Computed values

Experimentally, HfO2 (P21/c) has a volume of 11.53 Å³/atom (diffraction). Within HSE06 hybrid DFT, hafnium oxide (HfO$_{2}$) [P4/nbm] is found to have a volume of 11 Å³/atom.